Sc2Pd3Al3 in P-4m2, +1.5% biaxial strain in the (001) plane by DFT-PBEsol => theoretical VBM–CBM gap 0.00 eV
titanium(IV) carbide in P6$_3$/mmc, +2% isotropic strain within the (10$\bar{1}$0) plane by DFT-r2SCAN => theoretical VBM–CBM gap 0.00 eV
Zr2N2O in C2/m by DFT-r2SCAN => theoretical VBM–CBM gap 2.16 eV
hexagonal diamond elemental silicon in P6$_3$/mmc by GW (G0W0 from PBE) => theoretical VBM–CBM gap 0.94 eV [expt.: band gap = 1.2 eV (4-layer polytype, optical transmission)]
MgCdZn$_2$O$_4$ in P3m1, P3m1 chemical order, 30% hetero-pairs by HSE06@PBE => theoretical VBM–CBM gap 1.97 eV
NbSSe in P-3m1, P-3m1 order with 10% unlike pairs by DFT-r2SCAN => theoretical VBM–CBM gap 0.00 eV
WO3 in Pbca, +2% uniaxial strain along [001] by DFT-PBE => theoretical VBM–CBM gap 1.31 eV [expt.: unstrained WO3 (monoclinic, P21/c): band gap = 2.8 eV]
ErBi$_2$O$_4$Cl in P4/mmm by DFT-HSE06 => theoretical VBM–CBM gap 2.43 eV
Ag$_3$AuCu$_2$Sn$_2$ in Amm2, -2.25% biaxial strain parallel to (001), zero out-of-plane strain by PBE+D3(BJ) => theoretical VBM–CBM gap 0.00 eV
PbCdSe$_2$ in P4mm by DFT (LDA) => theoretical VBM–CBM gap 0.00 eV
2H-carborundum in P6$_3$mc, B4-type starting model by PW91 => theoretical VBM–CBM gap 2.32 eV [expt.: band gap = 3.2 eV (2H)]
anatase titanium(IV) oxide by DFT-PBEsol => theoretical VBM–CBM gap 2.11 eV [expt.: band gap = 3.2 eV (anatase, bulk)]